## SrAl2SnO6 (P4/mmm)
rigid-ion Morse (force field) results
bulk elastic modulus: 196 GPa

## ScAlN2 (I41/amd), at 9 GPa
SCAN results
calculated minimum direct band gap: 1.514 eV

## BiSbSeTe$_2$ (P2$_1$/m, monoclinic)
PBE+D3(BJ) results
length of lattice vector a: 7.346 Å
cell parameter along the b axis: 4.237 Å
c lattice constant: 10.13 Å
density: 7.214 g/cc
mean nearest-neighbor separation: 2.985 Å
β (conventional cell): 103.9 deg

## TiW2MoS8 (P3m1)
GFN1-xTB (tight binding) results
mean density of states in a window of roughly ±0.4 eV centred on E$_F$: 0.252 states/eV per atom

## YScTa$_2$O$_8$ (P2, monoclinic), +0.8% uniaxial strain along [010]
MACE-MPA-0 (machine-learned potential) results
ΔE vs. the undeformed cell: 0.298 meV/atom
uniaxial stress (tension positive): 0.958 GPa

## TaNbP2 (Imm2), +3% biaxial strain in the (100) plane
WC results
atomic volume: 16.2 Å³ per atom

## SnO$_2$ (P6$_2$22, hexagonal)
DFT (PBEsol) results
density: 3.688 g/cc
mean nearest-neighbor separation: 1.933 Å
length of lattice vector a: 5.978 Å
c lattice constant: 6.578 Å
⟨d⟩ from the Sn site to its 4 NNs: 1.933 Å
observed: SnO2 (phase not stated): density = 6950 kg/m³ (tetragonal)

## KNaTa$_2$O$_6$ (P4/mmm, tetragonal), -1.2% biaxial strain in the (110) plane
DFT (PBE) results
atomic volume: 12.6 Å³ per atom

## AlP (P$\bar{6}$m2, hexagonal)
DFT-LDA results
elastic stiffness c44: 7.01 GPa

## NbMo (Pm$\bar{3}$m, cubic)
DFT (PBEsol) results
mean density of states in a window of roughly ±0.2 eV centred on E$_F$: 0.567 states/eV per atom
⟨v$_F$⟩: 8.648 10⁵ m/s
G$_H$: 87.23 GPa
aggregate Young's modulus Y (VRH): 232.5 GPa
elastic stiffness c11: 402.7 GPa
elastic stiffness c12: 145.5 GPa

## WZ GaAs
LAK results
remark: without LO-TO splitting
top zone-centre optical mode: 282 cm-1
observed: GaAs (P63mc): highest zone-centre phonon = 267 cm⁻¹ (nanostructure, Raman scattering at room temperature)

## Cu$_6$SbSn (P4/mmm, tetragonal)
DFT (PBE) results
atomic volume: 14.8 Å³ per atom

## SrTiO$_3$ (P6$_3$/mmc, hexagonal)
HSE06 hybrid DFT results
calculated minimum direct band gap: 3.343 eV
observed: SrTiO3 (cubic perovskite, Pm-3m): smallest direct gap = 3.75 eV (Γ-Γ)

## rock salt CsCl, +0.5% uniaxial strain along [111]
DFT (PBEsol) results
remark: without LO-TO splitting
top zone-centre optical mode: 98 cm-1
observed: CsCl (Pm-3m): highest zone-centre phonon = 101 cm⁻¹ (film, far-infrared transmission)

## Fe$_2$CoZn (P4/mmm, tetragonal), on the lattice of Fe2CoAl
revTPSS results
mean density of states in a window of roughly ±0.2 eV centred on E$_F$: 0.509 states/eV per atom
⟨v$_F$⟩: 3.622 10⁵ m/s
spin polarisation near the Fermi level: -57.57 %
highest spin moment of any atom: 2.598 μB

## Nowotny–Juza LiZnP, -2% biaxial strain in the (001) plane
DFT (PBEsol) results
calculated bandgap: 0.97 eV
observed: unstrained LiZnP (F-43m): band gap = 2.04 eV (optical measurement at room temperature)

## VF$_2$ (P4$_2$/mnm, tetragonal), +1% biaxial strain in the (001) plane, other dimensions held
DFT (PBE) results
mean nearest-neighbor separation: 2.112 Å
minimum distance from F to its nearest neighbors: 2.112 Å
maximum first-shell F–neighbour separation r$_{max}$: 2.118 Å

## BiSbSe3, sheet, -1% biaxial strain in its plane
HSE06 hybrid DFT results
remark: doubtful: the step to a band edge, which was taken from another method's bands, may not hold here
E$_{vac}$ − E$_{VBM}$: 5.77 eV

## AlB4N3As2 (Cm), at 2 GPa
GFN1-xTB (tight binding) results
remark: doubtful: it relaxed to a cell whose proportions differ from the given one's by over 8%
atomic volume: 11.7 Å³ per atom

## Cs2LiSbI6 (Fm-3m), (001) in-plane biaxial strain of +1.5%
SevenNet-0 (machine-learned potential) results
min. optical phonon freq. at Γ (imag. as negative): -65.41 cm-1

## B$_6$N$_5$P (Cm, monoclinic)
DFT-LDA results
calculated bandgap: 1.23 eV

## GeSi$_2$ (Imm2, orthorhombic), at 1 GPa
DFT (PBEsol) results
atomic volume: 20.8 Å³ per atom

## Co2CuPtAl4 (P1), +1.6% uniaxial strain along [001]
r2SCAN meta-GGA results
atomic volume: 12.9 Å³ per atom

## CdI2, sheet, +2% biaxial strain in its plane
DFT-LDA results
conduction-band effective mass: 0.43 m₀